Simulation summary

crystal & symmetry & case & functional & result & measured \\
\hline
Sc$_2$In$_2$Al$_3$N$_7$ & #160 & - & optPBE-vdW & mean electron mass 0.56 m_e & - \\
Pd$_4$AgAu$_3$ & #166 & - & DFT-r2SCAN & density of states within about 0.4 eV of the Fermi level 0.666 states/eV per atom; highest zone-centre vibration of the computed cell 193.3 cm⁻¹; energy of mixing from PdAg and PdAu in the R-3m structure -14.17 meV/atom & - \\
Sn3Si2Ge & Imm2 & - & DFT-HSE06 & lattice constant a 4.276 Å; lattice constant b 12.73 Å; lattice constant c 6.051 Å; density 4.888 g/cm³; mean distance to the nearest neighbour 2.513 Å; shortest distance from Si to its first shell of neighbours 2.411 Å & - \\
NiZn3 & I4/mmm & - & r²SCAN+rVV10 & density of states within about 0.2 eV of the Fermi level 0.268 states/eV per atom; mean Fermi velocity 8.272 10⁵ m/s & - \\
Li$_2$HgGeS$_2$Te$_2$ & #5 & - & DFT-PBEsol & volume 24.9 Å³/atom & - \\
Hf$_2$MnRu & #225 & - & rMS-RPBEl & density of states within about 0.2 eV of the Fermi level 0.817 states/eV per atom; mean Fermi velocity 4.066 10⁵ m/s; spin polarisation near the Fermi level -17.70 %; largest spin moment on one atom 0.129 μB & - \\
Hf$_2$AlSi$_2$ & #71 & +1.6% biaxial strain in the (010) plane, other dimensions held & DFT-HSE06 & theoretical band gap 0.00 eV & - \\
Y$_2$SSe$_2$ & #166 & - & PET-OMAD-S+D3(BJ) (machine-learned potential) & volume 24.6 Å³/atom & - \\
PdSi$_2$P$_3$ & #44 & on the lattice of NiSi2P3 & DFT-HSE06 & density of states within about 0.2 eV of the Fermi level 0.087 states/eV per atom & - \\
CsSbO$_2$ & #15 & - & DFT-HSE06 & density 4.814 g/cm³; mean distance to the nearest neighbour 2.225 Å; lattice constant a 8.179 Å; lattice constant c 5.570 Å; β of the conventional cell 122.5 °; mean distance from the Cs site to its 6 nearest neighbours 3.256 Å & a = 8.102, b = 9.772, c = 5.576 Å (single crystal, 293 K, single-crystal X-ray diffraction, on the paper's own axes) \\
stannite Cu2HgSnSe4 & I-42m & - & DFT-HSE06 & theoretical smallest direct gap 0.308 eV & band gap = 0.17 eV (tetragonal) \\
Ti$_3$Ru$_4$Al & #47 & - & DFT-HSE06 & theoretical band gap 0.00 eV & - \\